Ge1 In1 Sb1 Te4 in #160 was studied in r²SCAN+rVV10, where its volume equals 30 Å³ per atom. Within DFT-PBEsol, ordered Mg0.6Zn0.4O in #12 (+1.5% biaxial strain in the (010) plane) is found to have a volume of 10 Å³ per atom. Within r²SCAN+D3(BJ), ordered RhClI1.5Br0.5 in #1 is found to have a volume of 29 Å³ per atom. Mg3Cd3Pt4Au2 in I4/mmm was studied in DFT-PBEsol, where its volume equals 17 Å³ per atom. K2 Pt1 in #225 was studied in DFT-r2SCAN (remark: doubtful: two programs disagree under PBEsol), where its volume equals 36 Å³ per atom. Within PET-OMat-S (machine-learned potential), SnGeSe4 in C2 (-2% uniaxial strain along [100]) is found to have a volume of 32 Å³ per atom. Within DFT-r2SCAN, ordered ReSTe0.75Se0.25 in #160 (+0.5% biaxial strain in the (0001) plane) is found to have a volume of 21 Å³ per atom. Within DFT-PBEsol, Al1 B2 N3 in #36 (+2% biaxial strain in the (001) plane) is found to have a volume of 7 Å³ per atom. Within DFT-r2SCAN, ordered In0.25Ga0.75P0.75Sb0.25 in #160 is found to have a volume of 24 Å³ per atom. Within CAM-B3LYP, Al1 As2 B1 in #160 is found to have a volume of 18 Å³ per atom. When SiO2 (C2221) is measured, the volume is 15.08 Å³/atom (diffraction). Within DFT-r2SCAN, orthorhombic tridymite (SiO2) in #20 is found to have a volume of 15 Å³ per atom. Within DFT-r2SCAN, ilmenite-type MnNiO3 (-1% biaxial strain in the (0001) plane) is found to have a volume of 9 Å³ per atom. Al2 Ga1 N2 P1 in #156 was studied in DFT-r2SCAN, where its volume equals 14 Å³ per atom. Within DFT-HSE06, Ag2 Cd1 Se4 Si1 in #121 (+1% uniaxial strain along [001]) is found to have a volume of 26 Å³ per atom. Ga2 In2 N3 Sb1 in #160 was studied in DFT-r2SCAN, where its volume equals 17 Å³ per atom. Within DFT-PBEsol, Mo1 O6 Rb1 Te1 in #149 is found to have a volume of 17 Å³ per atom. Within DFT-PBEsol, Ge2 Nb1 Si2 Ti3 in #6 is found to have a volume of 15 Å³ per atom. ordered CdSn0.5Si0.5P2 in #121 was studied in DFT-r2SCAN, where its volume equals 23 Å³ per atom. Within DFT-r2SCAN, Mg2 Pd1 Pt1 Si4 Sr2 in #21 (+2.25% biaxial strain in the (100) plane) is found to have a volume of 20 Å³ per atom. S1 Sc2 in #164 was studied in rMS-RPBEl, where its volume equals 21 Å³ per atom. Within DFT-PBEsol, Cd1 Cs1 I6 Sc1 in #149 is found to have a volume of 47 Å³ per atom. Within MS0, C5 Si4 Ti1 in #82 is found to have a volume of 11 Å³ per atom. Within MS-PBEl, Al1 Ga2 N1 P2 in #119 (+1.5% uniaxial strain along [001]) is found to have a volume of 17 Å³ per atom. Ba2 Pb1 Se6 Si1 in #5 was studied in HSEsol, where its volume equals 30 Å³ per atom. Experimentally, unstrained Al4 C1 O4 (Cmc21) has a volume of 12.46 Å³/atom (diffraction). Within PET-OMAD-S+D3(BJ) (machine-learned potential), Al4 C1 O4 in #36 (+1% biaxial strain in the (001) plane) is found to have a volume of 12 Å³ per atom. Within DFT-HSE06, Cd3Zn3S4Te2 in P3m1 is found to have a volume of 26 Å³ per atom. In the lab, unstrained N1 O1 Ta1 (C2/m) shows a volume of 13.51 Å³/atom (diffraction). Within CHGNet 0.3.0+D3(BJ) (machine-learned potential), N1 O1 Ta1 in #12 (-1.6% biaxial strain in the (001) plane) is found to have a volume of 13 Å³ per atom. In experiments on NbSi2 (P6422), the volume is 14.60 Å³/atom (diffraction). C40 NbSi2 was studied in rSCAN, where its volume equals 15 Å³ per atom. In the lab, unstrained Lu2Si2O7 (C2/m) shows a volume of 12.51 Å³/atom (293 K, diffraction). Within DFT-r2SCAN, Lu2Si2O7 in C2/m (-1.5% biaxial strain in the (100) plane) is found to have a volume of 12 Å³ per atom. Al6 As1 P5 in #115 (-0.8% uniaxial strain along [001]) was studied in DFT-PBEsol, where its volume equals 21 Å³ per atom. Within DFT-r2SCAN, Au3 Mg1 Zr2 in #123 is found to have a volume of 19 Å³ per atom. Measurements on unstrained MgSiO3 (Pbca) find a volume of 10.41 Å³/atom (diffraction). Within PET-OMat-S+D3(BJ) (machine-learned potential), MgSiO3 post-perovskite in #63 (+2% uniaxial strain along [010]) is found to have a volume of 8 Å³ per atom.